Computed values

Ba2TeSe (space group P4/mmm) | r2SCAN+rVV10 | ab-plane hole mass: 0.63 m_e | m_h* (∥ c): 0.87 m_e
KLiS (space group P6_3/mmc) | r²SCAN | computed band gap: 3.36 eV
BaSn2Sb2 (space group R-3m), 121Sb Mössbauer effect | r2SCAN+rVV10 | Sb isomer shift relative to InSb: 0.16 mm/s | quadrupolar coupling constant at the Sb nucleus: 4.76 mm/s | main component V_zz of the EFG tensor at Sb: -10.9 ×10²¹ V/m² | η of the EFG at Sb: 0.00
BaPdCr2O8 (space group P-3) | r²SCAN | mean Ba Bader volume: 23.8 Å³ | mean Pd Bader volume: 13.5 Å³ | mean Cr Bader volume: 7.4 Å³ | mean O Bader volume: 15.8 Å³
C28H26N4O8 (space group P-1) | r2SCAN+rVV10 | effective mass of holes at an angle of 21° to [110]: 11 m_e | effective mass of holes at an angle of 24° to [1−10]: 28 m_e | effective mass of holes at an angle of 10° to [101]: 48 m_e
Co28Ni (space group I-43m) | r²SCAN | net spin moment: 1.79 Bohr magnetons per atom
CuInS2 (copper indium sulfide) (space group Pnma) | r²SCAN | bulk modulus divided by modulus of rigidity: 2.58 | longitudinal wave velocity: 4.77 km/s | transverse sound velocity: 2.41 km/s | average sound velocity: 2.70 km/s | Debye temperature (Θ_D): 299 K | minimum lattice thermal conductivity: 0.74 W/(m K) [experiment: CuInS2 (I-42d): Debye temperature = 264 K (bulk)]
VCoNiAl (space group F-43m) | r²SCAN | R at λ = 450 nm: 48 % | R at λ = 550 nm: 55 % | R at λ = 633 nm: 53 % | R at λ = 650 nm: 52 %
RbY2AgS4 (space group Cmcm) | r2SCAN+rVV10 | electron effective mass along the a axis: 0.37 m_e | electron effective mass along b: 1.2 m_e | effective electron mass in the c direction: 7.0 m_e
Na4Au2BiAs (space group Amm2) | r²SCAN | E above hull: 11 meV per atom | cohesion energy: 2.55 eV/atom | mass density: 6.49 g/cm^3 | ΔE_f with SOC: -0.499 eV/atom
CrPSe4 (space group P-1) | r2SCAN+rVV10 | net spin moment: 0.00 Bohr magnetons per atom
CoNi8 (space group I4/mmm) | r²SCAN | shortest Ni–Ni distance: 2.43 Å | first-neighbor distance r(Co–Ni): 2.45 Å
Sr2Pt4Bi3Sb (space group P-4m2), 121Sb Mössbauer effect | r2SCAN+rVV10 | Sb isomer shift relative to InSb: -0.10 mm/s | quadrupolar coupling constant at the Sb nucleus: 4.16 mm/s | main component V_zz of the EFG tensor at Sb: -9.49 ×10²¹ V/m² | η of the EFG at Sb: 0.00
Sr5Ir2Zn5 (space group C2/m) | r²SCAN | Drude plasma energy ħΩ_p: 2.77 eV | rms band velocity at the Fermi level: 3.95 ×10⁵ m/s | ρλ: 29.1 ×10⁻¹⁶ Ω m² | minimum plasma frequency: 2.08 eV | largest principal value of ω_p: 3.23 eV | product of resistivity and electron mean free path along the most favourable axis: 23.7 ×10⁻¹⁶ Ω m²
Sc2TiPt3 (space group Immm) | r²SCAN | mean Sc Bader volume: 10.6 Å³ | mean Ti Bader volume: 9.0 Å³ | mean Pt Bader volume: 25.0 Å³
SrMg2In4 (space group I4/mmm) | r²SCAN | R at λ = 450 nm: 73 % | R at λ = 550 nm: 71 % | R at λ = 633 nm: 70 % | R at λ = 650 nm: 70 %
Pa2IBr8 (space group C2/m) | r2SCAN+rVV10 | mean atoms-in-molecules (AIM) charge on Pa: 2.33 e | mean atoms-in-molecules (AIM) charge on I: -0.53 e | mean atoms-in-molecules (AIM) charge on Br: -0.52 e
AgS (space group Cmcm) | r²SCAN | DOS at the Fermi level: 0.31 per eV per atom
BiCm3Ru4O14 (space group C2) | r²SCAN | V/N: 12.6 Å³/atom
Ca3Au2 (space group P4/mbm) | r²SCAN | Ca 3d partial density of states at the Fermi level per eV per Ca atom: 0.57 | Au 5d partial density of states at the Fermi level per eV per Au atom: 0.042
Cs2CuRuCl6 (space group P-3m1) | r2SCAN+rVV10 | Cu 3d partial density of states at the Fermi level per eV per Cu atom: 0.68 | Ru 4d partial density of states at the Fermi level per eV per Ru atom: 0.54 | Cl 3p partial density of states at the Fermi level per eV per Cl atom: 0.088
C6H4CuN4O2 (space group P2_1/c) | r2SCAN+rVV10 | bulk modulus divided by modulus of rigidity: 2.74 | longitudinal wave velocity: 3.89 km/s | transverse sound velocity: 1.93 km/s | average sound velocity: 2.17 km/s | Debye temperature (Θ_D): 296 K | minimum lattice thermal conductivity: 0.91 W/(m K)
CsCrVI6 (space group P312) | r2SCAN+U+rVV10 | enthalpy of formation: -0.86 eV/atom
MgTaZn2 (space group P4/mmm) | r²SCAN | first-neighbor distance r(Ta–Zn): 2.79 Å | first-neighbor distance r(Mg–Zn): 2.80 Å
MgHf2Ti3N6 (space group C2/m) | r²SCAN | DOS at the Fermi level: 0.27 per eV per atom
Sc3ZrZn2 (space group P4/mmm) | r²SCAN | main component V_zz of the EFG tensor at Zr: 0.67 ×10²¹ V/m² | η of the EFG at Zr: 0.00 | magnitude of e²qQ/h at the Zr site: 2.83 MHz | max. NQR freq. (Zr): 0.850 MHz | main component V_zz of the EFG tensor at Zn: -0.86 ×10²¹ V/m² | η of the EFG at Zn: 0.00
BaCaCu2Si2 (space group P-3m1) | r²SCAN | maximum ρλ over the transport axes: 30.0 ×10⁻¹⁶ Ω m²
Ba2GeAs2 (space group P2_1/c) | r2SCAN+rVV10 | bulk modulus divided by modulus of rigidity: 1.60 | longitudinal wave velocity: 3.68 km/s | transverse sound velocity: 2.15 km/s | average sound velocity: 2.38 km/s | Debye temperature (Θ_D): 225 K | minimum lattice thermal conductivity: 0.45 W/(m K)
ZrRh2Si2 (space group I4/mmm) | r²SCAN | DOS at the Fermi level: 0.35 per eV per atom
Ti3Al (trititanium aluminide) (space group I4/mmm) | r²SCAN (remark: metallic, and in good metals electrons carry most of the heat) | Wiedemann–Franz estimate of κ_e at T = 300 K: 16 W/(m K) | bulk modulus divided by modulus of rigidity: 1.68 | longitudinal wave velocity: 6.86 km/s | transverse sound velocity: 3.95 km/s | average sound velocity: 4.39 km/s | Debye temperature (Θ_D): 510 K | minimum lattice thermal conductivity: 1.3 W/(m K) [experiment: Ti3Al (P63/mmc): Debye temperature = 495 K (polycrystal, calorimetric, specific heat)]
In6Ga8Sn (space group R-3) | r²SCAN | ratio of absorption cross-section to particle volume for a small sphere suspended in water at wavelengths of 400 to 700 nm: 9.6 μm²/μm³ | ratio of absorption cross-section to particle volume for a small sphere suspended in water at wavelengths of 700 to 1350 nm: 2.2 μm²/μm³
PdGaGe (space group F-43m) | r²SCAN | real part of the dielectric function at 633 nm: 1.3 | ε_2 at 633 nm: 19